Simulation summary

Formula	Space group	measured	Method	Energy of formation [eV/atom]
NaCu5	P6/mmm	-	r2SCAN meta-GGA	0.09
WZ AsGa	-	AsGa (F-43m): formation enthalpy = -71 kJ/mol (298 K, thermochemical tables)	r2SCAN meta-GGA	-0.44
orthorhombic AgCsSiTe$_3$	Cmcm, No. 63	-	HSEsol	-0.46
monoclinic Cs$_2$Se$_3$Th	P2$_1$/m, No. 11	-	HSEsol	-1.74